β-MoB2: calculated and measured properties

### Lattice constant c
| source | value | notes |
|---|---|---|
| r²SCAN | 20.88 Å | calculated |
| PBE | 20.95 Å | calculated |
| PBEsol | 20.8 Å | calculated |
| expt. | 20.971 Å | - |
| expt. | 20.886 Å | powder, 300 K, X-ray diffraction |

### Thermal expansion at 300 K
| source | value | notes |
|---|---|---|
| r²SCAN | 4.8 10⁻⁶/K | calculated |
| expt. | 5.8 10⁻⁶/K | in the basal plane, 300 K, high-temperature X-ray powder diffraction |
| expt. | 6.8 10⁻⁶/K | powder, along c, 300 K, high-temperature X-ray diffraction |

### Lattice constant a
| source | value | notes |
|---|---|---|
| PBEsol | 3.003 Å | calculated |
| r²SCAN | 3.014 Å | calculated |
| PBE | 3.015 Å | calculated |
| expt. | 3.008 Å | powder, 300 K, X-ray diffraction |
| expt. | 3.012 Å | powder XRD |
| expt. | 3.01 Å | synchrotron XRD at 0.3 GPa |
| expt. | 3.015 Å | - |

### Bulk modulus
| source | value | notes |
|---|---|---|
| r²SCAN+rVV10 | 315 GPa | calculated |
| PBE | 300 GPa | calculated |
| r²SCAN | 312 GPa | calculated |
| expt. | 299 GPa | powder, synchrotron XRD in a diamond anvil cell |
| expt. | 296 GPa | powder, synchrotron XRD in diamond anvil cell |

### Density
| source | value | notes |
|---|---|---|
| PBEsol | 7.226 g/cm³ | calculated |
| r²SCAN+rVV10 | 7.16 g/cm³ | calculated |
| r²SCAN | 7.14 g/cm³ | calculated |
| PBE | 7.095 g/cm³ | calculated |
| expt. | 7.12 g/cm³ | rhomb |